Calculations on tetragonal Ti4NbCo intermetallic [P4/mmm] (sheared by +2.25% between the [001] and [100] axes) with HSEsol yield a calculated band gap of 0.00 eV.
With r²SCAN+D3(BJ), we obtain for TaF4 [I4/mmm] a calculated band gap of 0.00 eV.
Calculations on orthorhombic TaPd2 intermetallic [Cmcm] (+0.8% biaxial strain parallel to (001)) with HSE06 hybrid DFT (remark: doubtful) yield a calculated band gap of 0.00 eV.
Calculations on trigonal GaAlTeS [P3m1] (-1.6% biaxial strain parallel to (0001)) with DD-r²SCANH yield a calculated band gap of 1.54 eV.
Calculations on Y4S [R-3m] with optB88-vdW yield a calculated band gap of 0.00 eV.
With mBEEF, we obtain for monoclinic CsRbThBaS4 [P2/m] (cell parameters taken from CsRbThPbS4) a calculated band gap of 2.85 eV.
With HSE06 hybrid DFT, we obtain for monoclinic Li2PbGeSe3S [Cm] a calculated band gap of 2.48 eV.
With MS2, we obtain for tetragonal gold aluminum telluride (AuAlTe2) [I-42d] a calculated band gap of 0.68 eV.
With rVV10, we obtain for monoclinic cobalt platinum selenide (CoPtSe4) [P2/m] (+3% strain applied along the [010] axis) a calculated band gap of 0.00 eV.
When unstrained ZrN (Fm-3m) is measured, the band gap is 0 eV (a metal, no gap). With AM05, we obtain for rock-salt ZrN [Fm-3m] (-0.8% biaxial strain parallel to (110)) a calculated band gap of 0.00 eV.
Calculations on tetragonal ordered Mo0.625W0.375 [P4/mmm] with HSE06 hybrid DFT yield a calculated band gap of 0.00 eV.
With HSEsol, we obtain for In3BP3As [R3m] a calculated band gap of 0.00 eV.
With DFT (PBEsol), we obtain for orthorhombic iridium silicide (IrSi) [Pnma] (cell parameters taken from NiSi) a calculated band gap of 0.00 eV.
In experiments on Ga2Te5 (I4/m), the smallest direct gap is 1.36 eV (film, optical absorption corrected for scattering). With HSE06 hybrid DFT, we obtain for tetragonal gallium telluride (Ga2Te5) [I4/m] a calculated band gap of 1.63 eV.
With HSE06 hybrid DFT, we obtain for tetragonal Ir2PtNiAl2 intermetallic [P4mm] a calculated band gap of 0.00 eV.
Calculations on orthorhombic hafnium palladium silicide (HfPdSi) [Pnma] with HSE06 hybrid DFT yield a calculated band gap of 0.00 eV.
With DD-PBE0, we obtain for Ti2SiO6 [C2] a calculated band gap of 6.70 eV.
With WC, we obtain for trigonal HfTi2Ir9 intermetallic [P-3m1] a calculated band gap of 0.00 eV.
With HISS, we obtain for cubic ScZn3 intermetallic [Fm-3m] a calculated band gap of 0.00 eV.
In the lab, Si0.5Ge0.5 (alloy, amorphous) shows an optical gap of 1.43 eV (film, hydrogenated a-Si,Ge:H, about 50 at.% Ge, magnetron sputtered, Tauc plot). With WC, we obtain for rhombohedral ordered Si0.5Ge0.5 [R-3m] (+3% biaxial strain parallel to (11-20)) a calculated band gap of 0.00 eV.
With PBE0, we obtain for Rb2AuAgTe2 [C2/m] a calculated band gap of 2.82 eV.
With r2SCAN meta-GGA, we obtain for monoclinic barium molybdenum oxide (Ba3MoO6) [C2/m] (-1% biaxial strain parallel to (010)) a calculated band gap of 2.37 eV.
Calculations on tetragonal TiCu2Ni2 intermetallic [I4/mmm] (cell parameters taken from TiCu2Al2) with r²SCAN+rVV10 yield a calculated band gap of 0.00 eV.
With HSE06 hybrid DFT, we obtain for tetragonal hafnium silicide (Hf3Si2) [P4/mbm] (-3% biaxial strain parallel to (110), zero out-of-plane strain) a calculated band gap of 0.00 eV.
With DFT (PBEsol), we obtain for orthorhombic zinc cadmium oxide (Zn2CdO3) [Cmc2_1] a calculated band gap of 0.21 eV.
Calculations on monoclinic scandium indium aluminum nitride (ScIn2AlN4) [P2/m] with r2SCAN meta-GGA yield a calculated band gap of 1.42 eV.
Calculations on orthorhombic palladium boride (Pd2B) [Pnnm] (+1% strain applied along the [001] axis) with HSEsol yield a calculated band gap of 0.00 eV.
Calculations on trigonal zirconium titanium niobium nitride (Zr4TiNbN6) [P3m1] with LDA+SOC yield a calculated band gap of 0.00 eV.
Calculations on hexagonal titanium oxide (TiO) [P-62m] with HSE03 yield a calculated band gap of 0.00 eV.
Calculations on tetragonal strontium calcium indium nitride (Sr2CaInN3) [P4/mmm] with r2SCAN meta-GGA yield a calculated band gap of 0.00 eV.
Calculations on orthorhombic V3Ru intermetallic [Immm] with MS-PBEl yield a calculated band gap of 0.00 eV.
With mTASK, we obtain for orthorhombic In2GaSbAs2 [Imm2] a calculated band gap of 0.56 eV.